Calculated properties

- PtAl3 (No. 11): HISS (remark: doubtful: the k-mesh, or the interpolation on it, may be too coarse) N(E) within ~0.2 eV of EF 0.234 states/eV per atom
- BaMg4Ge3 (P4/mmm): vdW-DF-C09 N(E) within ~0.2 eV of EF 0.143 states/eV per atom
- InGa2Al3Sb6 (No. 156), +2% (11-20) biaxial strain, out-of-plane dimension fixed: r2SCAN50 calculated direct gap Eg,dir 2.532 eV
- La3Y3In3Mg2Al (No. 44): r2SCAN heat of formation -0.46 eV atom⁻¹
- Nb3P2 (P4/mbm): r2SCAN calculated Eg 0.00 eV
- ScIrRhSi2 (No. 119): HSE06 (remark: without LO-TO splitting) highest phonon wavenumber at q = 0 (without LO–TO splitting) 538 1/cm
- germanium monophosphide (No. 12): LDA N(E) within ~0.4 eV of EF 0.090 states/eV per atom
- TiSi3O8 (No. 10): r2SCANh calculated direct gap Eg,dir 2.479 eV
- ordered Mg0.5Zn0.5Ga2O4 (No. 160): HSE06+BSE n_BSE(589 nm) 1.969 [observed: Mg0.5Zn0.5Ga2O4 (alloy, spinel, Fd-3m): refractive index 1.935 (single crystal, at 800 nm, ellipsometry)]
- Rb2Ca2SbBi (P4mm), +1.5% uniaxial strain along [100]: r2SCAN+D4 calculated direct gap Eg,dir 1.778 eV
- ordered Cd0.6Hg0.4S0.8Te0.2 (No. 44), ε_biax = -1.5% in the (100) plane: r2SCAN longest center-to-vertex distance in the Hg coordination polyhedron 2.780 Å, ε⊥ (normal to the (100) plane) 1.529 %
- Cu3Au-type ZnPt3: HSE06 (remark: doubtful) N(E) within ~0.2 eV of EF 0.707 states/eV per atom, average electron speed at the Fermi level 4.915 10⁵ m/s
- Hf2WAg (P4/mmm): r2SCAN+rVV10 volume 18.8 Å3/atom
- Pt10SiGe (P-1): PBEsol N(E) within ~0.4 eV of EF 0.801 states/eV per atom
- Ga4BAs5 (No. 119): PBEsol wavenumber of the lowest-lying optical phonon at the Brillouin zone centre (negative if imaginary) 59.11 1/cm
- B8 aluminium phosphide, at 2 GPa: r2SCAN+rVV10 volume 15.6 Å3/atom
- La3Ge (No. 221): LDA volume 26.9 Å3/atom
- V2WRh (No. 123), keeping the Ti2WRh lattice: PBEsol N(E) within ~0.2 eV of EF 1.144 states/eV per atom, average electron speed at the Fermi level 2.276 10⁵ m/s, polarization-averaged intraband plasma energy 4.068 eV, bare in-plane plasma frequency ωp,ab 4.311 eV, direction-averaged ρλ 9.212 10⁻¹⁶ Ω m², ρλ figure of merit for basal-plane transport 8.233 10⁻¹⁶ Ω m²
- ordered Ti3RuZn1.5Cd0.5 (No. 107): r2SCAN-L (remark: doubtful: it includes the strain energy of another functional's geometry) energy relative to the composition-weighted average of Ti3RuZn2 and Ti3RuCd2 in their P4/mmm forms 30.72 meV per atom
- eta-AuSn4 (Ccce), +0.8% uniaxial strain along [001]: HSE12+SOC volume 25.2 Å3/atom [observed: unstrained AuSn4 (Aea2): volume 24.84 Å³/atom (diffraction)]
- WVS3Se (P3m1): r2SCAN+rVV10 total magnetic moment per atom 0.15 μ_B/atom
- In3P2Sb (No. 156): PET-OMAD-S (machine-learned potential) C44 22.77 GPa, Voigt-Reuss-Hill Poisson ratio ν_VRH 0.303, hardness (Vickers, empirical estimate) 3.662 GPa, polycrystalline longitudinal elastic wave velocity vl 4.074 km/s, polycrystalline shear wave velocity 2.164 km/s, Debye temperature (elastic) 236.4 K
- Na2CuBi (No. 63): r2SCAN (remark: without LO-TO splitting) highest phonon wavenumber at q = 0 (without LO–TO splitting) 223 1/cm
- Hg2ZnSeTe2 (No. 44), at 3 GPa: r2SCAN (remark: without LO-TO splitting) highest phonon wavenumber at q = 0 (without LO–TO splitting) 194 1/cm